Computed values

PBEsol predicts that AgBSe2 (space group Cc) (at 8 GPa) (remark: doubtful: the gap is so narrow that the bands may be crossed or inverted) has a calculated band-gap energy of 0.14 eV. GLLB-SC gives MgZn3STe3 (space group Pmm2) a calculated band-gap energy of 1.86 eV. LDA predicts that Cs2CaH2F2 (space group I4/mmm) (at 1 GPa) has a calculated band-gap energy of 3.12 eV. B3PW91 predicts that In2GaAlAs3P (space group Cm) has a calculated band-gap energy of 1.55 eV. HSE06 gives 1T-manganese diselenide (+2.25% biaxial strain in (0001), no Poisson relaxation) a calculated band-gap energy of 0.00 eV. HSE06 predicts that TiAg (space group Pmma) (under biaxial strain of +1.2% in the (010) plane) has a calculated band-gap energy of 0.00 eV. optB88-vdW predicts that LaSc5N6 (space group P-3m1) has a calculated band-gap energy of 0.00 eV. In the lab, unstrained Mn2P (P-62m) shows a band gap of 0 eV (a metal, no gap). MS-PBEl gives dimanganese phosphide (space group I4/mcm) (sheared by +3.6% between the [001] and [110] axes) a calculated band-gap energy of 0.00 eV. As measured, unstrained CaIn2O4 (Pnma) has a band gap of 3.2 eV (powder, approximate, RuO2-loaded photocatalyst). r²SCANh predicts that CaIn2O4 (space group Cmcm) (+0.5% biaxial strain in the (100) plane) has a calculated band-gap energy of 3.14 eV. HSE12 gives Ta4CN3 (space group P2/m) a calculated band-gap energy of 0.00 eV. HSE06 predicts that BaBi2Al2O7 (space group R32) (under biaxial strain of +1.5% in the (0001) plane) has a calculated band-gap energy of 4.68 eV. vdW-DF3-opt1 predicts that HfZrSe2Te2 (space group P-3m1) (+1% biaxial strain in the (0001) plane) has a calculated band-gap energy of 0.00 eV.